monoclinic BaBiO3 (space group C2/m), +2% biaxial strain in the (001) plane | r²SCAN (remark: without LO-TO splitting) | highest-frequency Γ mode without LO–TO splitting 496 1/cm; vs experimental value: unstrained BaBiO3 (breathing-distorted perovskite, C2/m): highest zone-centre phonon = 565 cm⁻¹ (Raman scattering)